Compound & Symmetry & System & Theory & Remark & Result & measured \\
\hline
YCoGa5 & P4/mmm & +1.5% isotropic strain within the (001) plane & vdW-DF-cx & - & density of electronic states g(E) within roughly 0.2 eV on either side of the Fermi level 0.287 states/eV per atom & - \\
CuIn5 & P4/mmm & - & hybrid DFT (HSE06) & doubtful & density of electronic states g(E) within roughly 0.2 eV on either side of the Fermi level 0.386 states/eV per atom & - \\
WPt4Ag3 & I4/mmm & - & DFT-PBEsol & - & density of electronic states g(E) within roughly 0.2 eV on either side of the Fermi level 0.572 states/eV per atom & - \\
CsCl-type NpAs & Pm-3m & - & rVV10 & - & density of electronic states g(E) within roughly 0.2 eV on either side of the Fermi level 2.270 states/eV per atom; average vF 1.351 10⁵ m/s; electron spin polarization in an energy window around EF 95.62 %; Voigt–Reuss–Hill shear modulus 13.85 GPa; Hill-averaged Young's modulus 39.44 GPa; highest spin magnetic moment among all atomic sites 3.661 Bohr magnetons & NpAs (Fm-3m): ordered moment 2.5 μB (for Np, 4.2 K) \\
Mg2Pb5Se2Te5 & R3m & - & DFT (LDA) & doubtful: the gap is so narrow that the bands may be crossed or inverted & calculated direct gap Eg,dir 0.443 eV & - \\
ZrTiPd2Cu2Al2 & P-4m2 & +1.5% axial strain in the [001] direction & DFT (r2SCAN) & - & density of electronic states g(E) within roughly 0.2 eV on either side of the Fermi level 0.434 states/eV per atom; strain-induced change in total energy 0.868 meV atom⁻¹; stress along the uniaxial loading direction (positive for tension) 1.119 GPa & - \\
Ta4Ir & I4/m & - & SevenNet-0 (machine-learned potential) & without LO-TO splitting & highest optical phonon frequency at Γ 133 cm^-1 & - \\
In2AlP2As & P3m1 & -1.6% isotropic strain within the (0001) plane & DFT (r2SCAN) & - & mean atomic volume 24.2 A^3/atom & - \\
LuBiO4 & P21/c & - & DD-RSH-CAM & - & calculated energy gap 3.27 eV & - \\
LaZn2GeP & Cmcm & - & vdW-DF-cx & - & density of electronic states g(E) within roughly 0.2 eV on either side of the Fermi level 0.243 states/eV per atom & - \\
MnZn3Te4 & R3m & ↑↑↓ & LDA+U & - & highest spin magnetic moment among all atomic sites 4.318 Bohr magnetons; energy relative to the solution from a ferromagnetic initial guess -8.097 meV per Mn atom & - \\
ScZrTaO6 & P4_2nm & at p = 20 GPa & DFT (r2SCAN) & - & mean atomic volume 11.3 A^3/atom & - \\
VSn3Se8 & P-3m1 & -2.25% biaxial strain parallel to (0001), zero out-of-plane strain & rev-vdW-DF2 & - & magnetic moment per atom 0.09 Bohr magnetons per atom & - \\
Sn4SeS3Te4 & Cm & sheared by +2.4% between the [010] and [100] axes & r2SCAN+D3(BJ) & - & calculated energy gap 0.00 eV & - \\
CaPt2GaPb & P4/nmm & - & WC & - & E_form -0.60 eV per atom & - \\
Li2InGaS4 & I-42m & - & PBE0 & - & calculated direct gap Eg,dir 3.848 eV; median energy of optical transitions 8.381 eV & - \\
Mg2Si & Pnma & at 4 GPa & hybrid DFT (HSE06) & - & calculated energy gap 0.00 eV & Mg2Si (Fm-3m) at ambient pressure: band gap 0.77 eV (extrapolated to 0 K) \\
Se & C2/c & +1% isotropic strain within the (001) plane & LC-ωPBE & - & calculated energy gap 6.74 eV & unstrained Se (P3121): band gap 1.8 eV (0 K) \\
CdHg3Ge2Si2P8 & C2 & cell parameters taken from CdHg3Sn2Si2P8 & DFT (r2SCAN) & - & mean nearest-neighbor separation 2.354 angstrom; mean distance between the germanium site and the 4 closest atoms 2.471 angstrom & - \\
CuAgZnSiSe2Te2 & C2 & - & HLE16 & - & calculated direct gap Eg,dir 0.821 eV & - \\
VNb7 & P4/mmm & - & PET-OMat-S (machine-learned potential) & - & lowest zone-centre optic mode frequency (negative when imaginary) 94.45 cm^-1 & - \\
PbH3Br & Cmc2_1 & at p = 2.5 GPa & HSE06+D3 & - & calculated energy gap 3.92 eV & - \\
CoB2PbO6 & R-3 & - & PET-OMat-S (machine-learned potential) & - & Voigt–Reuss–Hill shear modulus 58.50 GPa; Hill-averaged Young's modulus 150.6 GPa; elastic modulus C11 243.4 GPa; elastic modulus C12 93.09 GPa; elastic modulus C13 69.99 GPa; elastic modulus C33 149.2 GPa & - \\
C4H4Cl2HgN2 & C2/c & - & MS-PBEl & doubtful: it includes the strain energy of another functional's geometry & E_form -0.04 eV per atom & - \\
Au2ZnSiSeTe3 & P1 & - & PET-MAD-S 1.6 (machine-learned potential) & - & lowest zone-centre optic mode frequency (negative when imaginary) 28.86 cm^-1 & - \\
InGaPAs & Pmn2_1 & - & DFT (r2SCAN) & without LO-TO splitting & highest optical phonon frequency at Γ 353 cm^-1 & - \\
Mg8Ag6AlGa & I4/mmm & - & PET-OMAD-S (machine-learned potential) & - & E_form -0.19 eV per atom & - \\
In2ZrBr6 & R-3 & - & r2SCAN+rVV10 & - & E_form -1.45 eV per atom & - \\
Zr3Fe2Cu & Cmmm & - & DFT-PBEsol & - & density of electronic states g(E) within roughly 0.2 eV on either side of the Fermi level 0.695 states/eV per atom & - \\
Mg2YSbO6 & R3 & - & DD-PBE0 & - & calculated energy gap 6.15 eV & - \\
BaRh3Cu2 & P6/mmm & - & MACE-MPA-0 (machine-learned potential) & - & mean atomic volume 18.2 A^3/atom & - \\
Zr2Ti2Au & Cmmm & - & EAM (force field) & doubtful: it relaxed to a cell whose proportions differ from the given one's by over 8% & bulk modulus K 110 GPa & - \\